DFT results

PET-MAD-S 1.6 (machine-learned potential) gives ZrRhGa (Amm2) a volume of 16.9 Å³ per atom.
r2SCAN+D3(BJ) gives As1 P1 Se8 Ti2 (C2/m, #12) a volume of 22.3 Å³ per atom.
rev-vdW-DF2 gives PtTeCl2 (P-1) a volume of 24.0 Å³ per atom.
EAM (force field) predicts that Pt4Ag5 (I4/mmm) has a volume of 15.6 Å³ per atom.
HSEsol predicts that Ir4Pd5 (I4/mmm) has a volume of 14.0 Å³ per atom.
SevenNet-l3i5 (machine-learned potential) gives AlB2-type VB2 (P6/mmm) a volume of 7.9 Å³ per atom. In experiments on VB2 (P6/mmm), the volume is 7.93 Å³/atom (295 K, diffraction).
EAM (force field) predicts that Au3 Co1 Ni3 (Imm2, #44) has a volume of 13.7 Å³ per atom.
r2SCAN+rVV10+SOC gives F3 Pb1 (Fm-3m, #225) a volume of 22.5 Å³ per atom.
DFT (r2SCAN) gives Hf2 N4 Nb1 Ti1 (I-4m2, #119) a volume of 10.9 Å³ per atom.
WC predicts that RuN2 (Pnnm) has a volume of 8.9 Å³ per atom.
DFT (r2SCAN) gives Al1 Ge3 W2 (Amm2, #38) a volume of 15.0 Å³ per atom.
DFT (PBEsol) gives Bi1 La1 O3 (P2₁/c, #14) a volume of 16.8 Å³ per atom.